MACE-MPA-0 (machine-learned potential) run on IrY6O12 [R-3, #148], +1.5% uniaxial strain along [0001] finished: volume = 14 Å³ per atom
SCAN run on rock salt GaTe finished: volume = 25 Å³ per atom [expt.: GaTe (C2/m): volume = 29.94 Å³/atom (diffraction)]
PBEsol run on Sn2AuCuCa [P2/c, #13] finished: volume = 22 Å³ per atom
HISS run on AuPdPt2Mg4 [R-3m, #166] finished: volume = 16 Å³ per atom
r2SCAN run on Ga2Ni4La3 [C2/m, #12], -1.6% biaxial strain in the (100) plane finished: volume = 19 Å³ per atom [expt.: unstrained Ga2Ni4La3 (C2/m): volume = 19.89 Å³/atom (diffraction)]
MACE-MPA-0 (machine-learned potential) run on PtRh2Mo [Pmm2, #25], +2.25% uniaxial strain along [010] finished: volume = 15 Å³ per atom
r2SCAN run on Cd2SnPb3Te6 [P-3m1, #164], P-3m1 order with 0% unlike pairs finished: volume = 32 Å³ per atom
r2SCAN run on U2N2Se [P-3m1, #164] finished: volume = 18 Å³ per atom
vdW-DF3-opt1 run on HgAsP [P3m1, #156] finished: volume = 24 Å³ per atom
PET-OMAD-S (machine-learned potential) run on Zr2TaNbGe2 [Immm], -2.4% biaxial strain in the (001) plane finished: volume = 18 Å³ per atom
PBEsol run on IrLi2AgH6 [P-3m1, #164], +1% biaxial strain in the (0001) plane finished: volume = 11 Å³ per atom
HSE06 run on Sn4InPd2Au [P-3m1, #164] finished: volume = 23 Å³ per atom
PBEsol run on InAuPd [I4mm, #107], -1.5% uniaxial strain along [001] finished: volume = 17 Å³ per atom
rev-vdW-DF2 run on In2BaO4 [R-3m, #166] finished: volume = 17 Å³ per atom [expt.: In2BaO4 (P21/c): volume = 14.68 Å³/atom (diffraction)]
r2SCAN run on Co2Ru3Mn [Amm2, #38] (remark: doubtful: a missing or small moment may come from starting with too little spin, or none) finished: volume = 12 Å³ per atom
r²SCAN+D3(BJ) run on CO2 [P4_2/mnm, #136] (remark: doubtful: two programs disagree under rVV10) finished: volume = 14 Å³ per atom [expt.: CO2 (Pa-3): volume = 14.82 Å³/atom (150 K, diffraction)]